Crystal, Space group, System, Method, Remark, Result, expt.
zirconium sulfide ZrS2, #14, "(010) face, t_film = 6.3 Å", vdW-DF-cx, -, ionisation energy 4.20 eV, "ZrS2 (P-3m1): ionisation energy 6.9 eV (single crystal, (001) face, photoemission threshold)"
titanium tantalum niobium nitride TiTaNb2N4, #156, "ε_biaxial = +1.5%, strain plane (0001)", PBE, -, N(E) within ~0.4 eV of EF 0.315 states/eV per atom, -
In2GaAs2Sb, P3m1, "neutral In vacancy (site 4 of 4), 36-atom cell, from the pure elements", PBEsol, -, defect formation energy 1.38 eV, -
Bi2InSbTe6, #8, "2D sheet, 1 monolayer", PBE+D3(BJ), doubtful, hole conductivity effective mass (directional harmonic mean) 0.304 m0, -
platinum palladium silicide PtPdSi2, #11, "neutral Pd vacancy, supercell size: 32 atoms, reference: pure elements", PBE, -, defect formation energy 1.69 eV, -
rubidium lutetium selenide RbLuSe2, #166, "neutral Se vacancy, 28 atoms per supercell", PBE, -, average outward displacement of the defect's nearest neighbors -0.008 Å; maximum change in position of a host atom 0.060 Å, -
MnBiSbTe4, #160, "2D sheet, 1 monolayer", PET-OMat-S+D3(BJ) (machine-learned potential), -, cleavage energy Ecl 0.41 J m-2, -
CdO, F-43m, "(110) surface, 3.6 Å film", PBE, doubtful: it includes the strain energy of another functional's geometry, specific surface energy 0.66 J m-2, "CdO (Fm-3m): mean surface energy 0.5 J/m² (rough surface enthalpy from heat of dissolution of powder, heat of solution calorimetry)"
Ni2GeSi(100) slab, #4, t_film = 13.6 Å, r2SCAN, -, calculated energy gap 0.00 eV, -
SnGe, P63/mmc, "(11-20) surface, 4.1 Å film", PET-OMAD-S (machine-learned potential), -, specific surface energy 0.55 J m-2, -
Ni8Ge5Si3, #6, "substitutional Cu on the Ge site (site 5 of 5), on 1 of 10 sublattice sites", PBE, -, N(E) within ~0.4 eV of EF 0.322 states/eV per atom, -
CdZnSSe, Pmm2, "neutral Zn vacancy, 32-atom cell", r2SCAN, "doubtful: the moment doesn't fit the electron count, so bands are partly filled on this k-mesh", calculated widest gap in the density of states around EF 1.509 eV; calculated HOMO-LUMO energy gap ΔEHL 0.000 eV, "Cd0.5Zn0.5S0.5Se0.5 (wurtzite, P63mc): band gap 2.45 eV (film, 300 K, optical transmission)"
L12 PdCu3, -, -, WC, doubtful: it includes the strain energy of another functional's geometry, formation energy per atom -0.09 eV per atom, -
indium gallium phosphide InGaP2, #31, "(100) face, t_film = 8.1 Å", HSE06@PBE, -, calculated minimum direct band gap 2.396 eV, "bulk Ga0.5In0.5P (alloy, F-43m): band gap 1.98 eV"
Cs2PtBr6, -, "(110) film, about 8 Å thick (on the ordered crystal's own axes), with I for the outermost Br", HSE06@PBE, -, EA 4.56 eV, -
hafnium platinum selenide HfPt2Se6, #12, -, GLLB-SC, doubtful: the gap is so narrow that the bands may be inverted, electron band mass 0.32 m0, -
LiCd5O3F5, #160, "substitutional In on the Cd site (next to 1 F and 3 O), on 1 of 10 sublattice sites", PET-MAD-S 1.6 (machine-learned potential), -, substitution energy E_sub -1.03 eV, -
lead titanium niobium oxide Pb2TiNbO6, #123, "neutral H at an interstitial site, 30 atoms per supercell", PBE, -, N(E) within ~0.4 eV of EF 0.193 states/eV per atom, -
Co3Zn2O8, P63mc, -, WC, doubtful: it includes the strain energy of another functional's geometry, formation energy per atom -1.15 eV per atom, -
3R-MoTe2, #160, "neutral Te vacancy (site 1 of 2), 36-atom cell, Mo-rich growth conditions", r2SCAN, doubtful: it includes the strain energy of another functional's geometry, defect formation energy 2.11 eV, -
Ir2PtCuAl4 intermetallic, #6, "neutral Cu on the Pt site, supercell size: 32 atoms, reference: pure elements", PET-OMat-S (machine-learned potential), -, defect formation energy 1.14 eV, -
Ni3Sn4, C2/m, "(001) surface, 15.0 Å film", SevenNet-0 (machine-learned potential), -, specific surface energy 0.61 J m-2, -
MnP-type PdGe(010) slab, -, t_film = 3.5 Å, PBEsol, -, specific surface energy 1.17 J m-2, -
Pt2S2SeTe(010) slab, #8, t_film = 5.6 Å, PBE, -, vacuum work function 5.29 eV, -
Au(110) slab, #225, t_film = 13.2 Å, PBEsol, doubtful: it includes the strain energy of another functional's geometry, specific surface energy 1.24 J m-2, "Au (Fm-3m): mean surface energy 1.41 J/m² (at melting point, in vacuum, zero creep)"
NbSi3C4, P3m1, -, PBE, -, atomic volume 11.5 Å³/atom, -
MoSeTe, #186, "2D sheet, 2-layer", LDA, doubtful, ionisation energy 5.69 eV, -
lead calcium fluoride PbCa2F6, #164, "(10-10) face, t_film = 13.7 Å", PBEsol, -, mean nearest-neighbor separation 2.296 Å; film thickness (nucleus to nucleus) 12.81 Å; minimum interatomic distance 2.097 Å, -
H8AsPF2, #8, -, PBE+D3(BJ), -, "E_mix (ref. H4PF and H4AsF, both P63mc) 0.176 meV atom⁻¹", -
indium telluride InTe, #194, "2D sheet, 2-layer", PBE+D3(BJ), -, EA 4.08 eV, -
InGaSeTe, #160, "2D sheet, 3-layer", LDA, doubtful, EA 4.79 eV, -
α-Ge(110) slab, -, H-capped slab of thickness 10.2 Å, r2SCAN, -, "distance between the slab's top and bottom atomic planes, not counting H 7.933 Å; minimum interatomic distance excluding H atoms 2.435 Å", -